Simulation summary

Compound & Symmetry & Case & Method & Remark & Result & observed \\
\hline
HgMg$_2$S$_4$Zn & Cm, No. 8 & - & PBE+D3 & - & directionally averaged hole effective mass (harmonic mean) 0.654 m_e & - \\
rocksalt BrLi & - & - & GW (G₀W₀@PBE) & - & calculated VBM–CBM gap 7.3 eV & band gap = 7.6 eV (NaCl structure) \\
Ge$_5$Sn$_7$ & P3m1, No. 156 & - & GFN1-xTB (tight binding) & - & lowest q = 0 optical phonon frequency ν$_{opt}$ (minus sign if imaginary) 18.05 cm-1 & - \\
CuSe & P4$_2$/mmc, No. 131 & - & DFT (PBE) & - & mass per unit volume 5.462 g/cm3; avg. NN distance r$_{NN}$ 2.434 Å; length of lattice vector a 3.706 Å; c lattice constant 6.311 Å; avg. NN distance at the Se site (4 neighbors) 2.434 Å & CuSe (klockmannite, P63/mmc): density = 6.12 g/cm³ (calculated from X-ray cell) \\
GeO$_6$Si$_2$ & C222, No. 21 & - & DFT (PBEsol) & - & electron effective mass 0.54 m_e & - \\
AgAlPtRu$_2$ & I4mm, No. 107 & uniaxially strained by +3% along [110] & DFT (PBEsol) & doubtful & strain energy E$_s$ 6.812 meV/atom & - \\
α-Mg & - & (11-20)-plane biaxial strain: -1.6% & EAM (force field) & - & lowest q = 0 optical phonon frequency ν$_{opt}$ (minus sign if imaginary) 120.3 cm-1 & - \\
perovskite AlNTi$_3$ & - & uniaxially strained by +1% along [110] & DFT-LDA & doubtful & strain energy E$_s$ 0.464 meV/atom & - \\
FeV & Pm-3m, No. 221 & in the unit cell of VRu & WC & - & total magnetic moment per atom 0.4 μB/atom & unstrained FeV (Pm-3m): saturation moment per atom = 0.41 μB (saturation magnetisation) \\
Cu$_2$GaIr & Fm-3m, No. 225 & under 10 GPa & DFT-LDA & - & V/N 12 Å^3/atom & - \\
Au$_3$Cu & Pm-3m, No. 221 & uniaxially strained by +2% along [001] & EAM (force field) & - & lowest q = 0 optical phonon frequency ν$_{opt}$ (minus sign if imaginary) 78.63 cm-1 & - \\
AsGa$_2$In$_4$P$_5$ & Pm, No. 6 & (100)-plane biaxial strain: -1% & DFT (PBE) & - & length of lattice vector a 5.904 Å; b lattice parameter 4.083 Å; c lattice constant 12.29 Å; mass per unit volume 4.643 g/cm3; avg. NN distance r$_{NN}$ 2.473 Å; shortest bond length from In to its first coordination sphere 2.545 Å & - \\
rhombohedral ordered InGa$_{0.5}$Al$_{0.5}$O$_3$ & R3 & - & DFT (PBEsol) & - & directionally averaged hole effective mass (harmonic mean) 1.674 m_e; G$_{VRH}$ 86.70 GPa; Young's modulus (Voigt–Reuss–Hill average) 223.9 GPa; C$_{11}$ 348.1 GPa; C$_{12}$ 157.2 GPa & - \\
K6CdCl8 & Fm-3m & - & DFT (PBE) & - & electron effective mass 0.59 m_e & - \\
Al$_2$As$_4$Ga$_3$P & R3m, No. 160 & - & GFN1-xTB (tight binding) & - & lowest q = 0 optical phonon frequency ν$_{opt}$ (minus sign if imaginary) 38.04 cm-1 & - \\
Ca$_2$CdNiO$_6$ & P4/mmm, No. 123 & in the unit cell of Ca$_2$CuNiO$_6$ & BLYP & doubtful & highest spin moment of any atom 0.215 μB & - \\